Computed values

CsRh4Ge3 (space group R-3m), (0001) surface by r2SCAN+rVV10 → workfunction 1.76 eV
pyrochlore Ca2Ru2O7(110) surface by r2SCAN+rVV10 → IP 5.15 eV
Ta9C2N7(01-12) surface (space group #166) by r²SCAN → workfunction 4.60 eV
Ho5Tm3Ir2In2 (space group #216) by r²SCAN → formation energy from the elements -0.70 eV atom⁻¹
GaAl3Sb4 (space group I-42m) by the study of doping limits (r2SCAN+rVV10, against HSE06's band edges) → n-type doping limit (E_CBM − E_F) -0.08 eV, p-type pinning energy relative to the VBM -0.59 eV
K4Bi3SbO12 (space group #148) by r²SCAN → theoretical band-gap energy 1.91 eV
Hf3Ta3C5 (space group #8), dilute Cu solute by r²SCAN → enthalpy of dissolution per Cu atom 3.39 eV, copper solution energy E_sol at saturation 3.39 eV, volume change per Cu solute atom -1.6 Å³, ΔH_sol(saturation) − ΔH_sol(elemental reference) 0.00 eV
SrAg4PdAl4Si4O18 (space group #141) by HSE06 → theoretical E_g^dir 3.47 eV
B29C14N29 (space group #8) by r2SCAN+rVV10 → theoretical band-gap energy 0.98 eV
Ga4Te3Se(0001) surface (space group #194) by r2SCAN+rVV10 → specific surface energy 0.12 J/m²
HfZr2N4 (space group #122) by DD-r2SCANH with spin-orbit coupling → excess of the smallest direct bandgap over the fundamental bandgap at the DD-r2SCANH level 0.00 eV
RbNa2TaP8 (space group #126) by r2SCAN+rVV10 → volume per atom 26.1 Å^3/atom
NiCu4Sb2 (space group #166) by r²SCAN → theoretical density 7.40 g/cm3, atomization energy per atom 3.57 eV atom⁻¹, N(E_F) 0.438 per eV per atom
Li6SrPb2O6 (space group R-3) by r²SCAN → theoretical band-gap energy 2.72 eV
Pr3NiTe(20-1) surface (space group #11), non-spin-polarized by r2SCAN+rVV10 → workfunction 2.98 eV
Mn8Ga2Al7Sn (space group #129) by r²SCAN → volume per atom 15.0 Å^3/atom
RbGaF3 (space group P4/nmm) by r²SCAN → volume per atom 16.8 Å^3/atom
Al23SnB8N32 (space group #1) by HSE06 → theoretical band-gap energy 2.02 eV
Ca2HfSiO6(012) surface (space group #14) by r²SCAN → specific surface energy 1.48 J/m²
Zn16PdHf15O48(10-11) surface (space group #146) by r²SCAN (remark: may be polar) → specific surface energy 1.76 J/m²
Pd2AuAl (space group P4/mbm), (210) surface by r²SCAN → specific surface energy 1.53 J/m²
ZnAl2As2Te (space group Cmc21) by HSE06 → theoretical band-gap energy 2.34 eV
NaHgVO4 (space group #74), compare: mixture by RPBE against the same mixture relaxed again → RPBE formation energy with respect to the mixture of competing phases 96 meV per atom
Be3B2O3N2 (space group R3m) by HSE06 → theoretical E_g^dir 8.25 eV
W3ReC4 (space group #187) by r²SCAN → formation energy from the elements -0.13 eV atom⁻¹
double perovskite Ba2MgWO6 (space group Fm-3m) by r²SCAN → volume per atom 13.3 Å^3/atom [experiment: volume = 13.32 Å³/atom (diffraction)]
Mn2IrAu (space group P4/nmm) by r²SCAN → volume per atom 15.0 Å^3/atom
CuGaSiTe2Se2 (space group #5) by r2SCAN+rVV10 → theoretical density 5.27 g/cm3, formation energy ΔE_cp relative to the most competing phases 38 meV per atom, atomization energy per atom 3.56 eV atom⁻¹
Mg13Cd7Zn14SiSe35 (space group #1) by HSEsol → volume per atom 24.8 Å^3/atom
Cs2GeTe2S (space group #12) by r²SCAN → magnetic moment 0.00 μB/atom
Sc8Al (space group #63) by r²SCAN → volume per atom 23.5 Å^3/atom
Ti2Ir2SnTe (space group #122) by r²SCAN → bulk elastic modulus 164 GPa